Simulation summary

According to DD-r2SCANH with spin-orbit coupling, NaAs (P21/c, No. 14) has a calculated band gap of 1.45 eV.
At the HSE level, lead tetrafluoride (I4/mmm, No. 139) shows a calculated least direct gap of 4.33 eV.
According to GGA-PBE, Cs2NaAlSb2 (Ibam, No. 72) has a volume of 38.4 Å³/atom.
According to r2SCAN+rVV10, CsLiHg2S3 (R3m, No. 160) has a volume of 25.8 Å³/atom.
According to HSEsol, Cs2NaBi (P63/mmc, No. 194) has a volume of 45.9 Å³/atom.
At the r²SCAN level, CuAsO4 (C2/c, No. 15) shows a formation energy of -0.96 eV/atom.
According to r2SCANh, KLi2NbO4 (P3121, No. 152) has a calculated band gap of 5.91 eV.
At the r2SCAN+rVV10 level, CoFeO3 (R-3, No. 148) shows a density of 5.85 g/cm³, an energy above competing phases of 54 meV/atom and a cohesive energy of 5.20 eV/atom.
When GaSbO4 (tetragonal, P42/mnm) is measured, the density is 6.57 g/cm³. At the r2SCAN+rVV10 level, gallium antimonate (I41md, No. 109) shows a density of 6.62 g/cm³, an energy above competing phases of -106 meV/atom and a cohesive energy of 4.74 eV/atom.
According to r²SCAN, ZrFe6Ga6 (Immm, No. 71) has a formation energy of -0.27 eV/atom.
According to r²SCAN, NaSbTeO6 (R3, No. 146) has a calculated band gap of 3.45 eV.
At the GGA-PBE level, TlLu2S2I3 (Imm2) shows a calculated band gap of 1.33 eV.
According to r2SCAN+U, Sr2CrRuO6 (R-3, No. 148) has a calculated band gap of 1.00 eV.
At the r2SCAN+U level, Cr3WO8 (Immm) shows a formation energy of -2.25 eV/atom.
According to r2SCAN+U, Li3Ni2O5 (C2, No. 5) has a density of 4.47 g/cm³ and an energy above competing phases of 28 meV/atom.
At the r2SCAN+U level, lithium nickel oxide (C2/m, No. 12) shows a largest atomic moment of 0.97 μB, a magnetisation of 0.00 T and a lead of parallel spins over the best other order of -6 meV per magnetic atom.
At the GGA-PBE level, ordered GeTe0.5S0.5 (Cm, No. 8) shows a volume of 24.8 Å³/atom.
At the r2SCAN+U+rVV10 level, Mn2CrCl6 (Pnnm) shows a net magnetic moment of 0.00 μB/atom.
At the r2SCAN+U level, AgMnVO4 (Pnma, No. 62) shows a formation energy of -1.89 eV/atom.
At the r²SCAN level, V3Os4Si (Im-3m, No. 229) shows a density of 14.63 g/cm³, an energy above competing phases of 43 meV/atom, a cohesive energy of 6.74 eV/atom and a states at Fermi level of 0.69 per eV per atom.
At the GGA-PBE level, Mn2GaC MAX phase shows a volume of 11.1 Å³/atom.
In experiments on KAuTe (P63/mmc), the volume is 30.36 Å³/atom (diffraction). At the HSEsol level, KAuTe (Cmcm, No. 63) shows a volume of 34.8 Å³/atom.
According to r²SCAN, TiNi2Si2 (I4/mmm, No. 139) has a mismatch between the filled Ni d states and palladium's of 0.30 eV.
According to GGA-PBE, TlNiCl3 (P63/mmc, No. 194) has a volume of 25.0 Å³/atom.